Computed values

Within DFT-PBEsol, cadmium zinc selenide (CdZnSe2) (Cm) is found to have an electron effective mass of 0.07 electron masses. ScLaB2O6 (R-3) (-1.5% uniaxial deformation along [11-20]) was studied in DFT-r2SCAN (remark: doubtful), where its electron effective mass equals 5.05 electron masses. lithium bismuth niobium oxide (Li2BiNbO6) (R-3) was studied in DFT (LDA), where its electron effective mass equals 0.70 electron masses. hafnium zirconium oxide (Hf3ZrO8) (Amm2) was studied in DFT-PBE, where its electron effective mass equals 0.87 electron masses. HfSi2O6 (C2) was studied in DFT-PBEsol, where its electron effective mass equals 0.54 electron masses. Within DFT (LDA), RbCaBr3 (Pm-3m) is found to have an electron effective mass of 0.33 electron masses. Within DFT-PBE, open-framework Si (Si24) (Cmcm) (-1.5% equibiaxial strain in (100)) is found to have an electron effective mass of 0.28 electron masses. In experiments on unstrained Si (Fd-3m), the electron mass is 0.26 mₑ (a conductivity mass). Within TASK, ZrSiO4 (P2_1/c) is found to have an electron effective mass of 1.06 electron masses. InSc2BN4 (Cm) was studied in DFT-PBEsol, where its electron effective mass equals 0.19 electron masses. Cd5S3Se2 (R3m) was studied in vdW-DF2, where its electron effective mass equals 0.05 electron masses. GeSiO4 (C2) was studied in r2SCAN+D3(BJ), where its electron effective mass equals 0.58 electron masses. Within DFT-PBE, a sheet of InSe (+4.8% biaxial strain in its plane) is found to have an electron effective mass of 0.17 electron masses. Within DFT-PBE, CdBaOSe (Cmcm) is found to have an electron effective mass of 0.17 electron masses. MoWSSe3 (Pmn2_1) (+0.5% equibiaxial strain in (010)) was studied in GFN1-xTB (tight binding), where its electron effective mass equals 0.80 electron masses. Within PBE+D3(BJ), GeF2 (Pnma) (-0.75% equibiaxial strain in (001)) is found to have an electron effective mass of 1.02 electron masses. Within GLLB-SC, indium scandium nitride (InScN2) (P3m1) (+2% equibiaxial strain in (0001)) is found to have an electron effective mass of 0.21 electron masses. CdBeNCl (P3m1) was studied in GLLB-SC, where its electron effective mass equals 0.27 electron masses. SiGe (Cm) was studied in GFN1-xTB (tight binding) (remark: doubtful), where its electron effective mass equals 0.32 electron masses. Within PBE+D3, cesium lead iodide (CsPbI3) (Pm-3m) is found to have an electron effective mass of 0.15 electron masses. cubic AlLaO3 (Pm-3m) (+1% equibiaxial strain in (111)) was studied in DFT-PBEsol, where its electron effective mass equals 0.55 electron masses. A sheet of InGa5Te6 was studied in DFT-r2SCAN, where its electron effective mass equals 0.36 electron masses. AlBaBO3F2 (P-62c) (+1.5% uniaxial deformation along [0001]) was studied in DFT-r2SCAN, where its electron effective mass equals 0.46 electron masses. Within DFT (LDA), magnesium gallium aluminum selenide (MgGaAlSe4) (I-4) (pressure: 1 GPa) is found to have an electron effective mass of 0.19 electron masses. lanthanum lutetium tantalum oxide (LaLuTa2O8) (P2) was studied in DFT-PBE, where its electron effective mass equals 2.31 electron masses.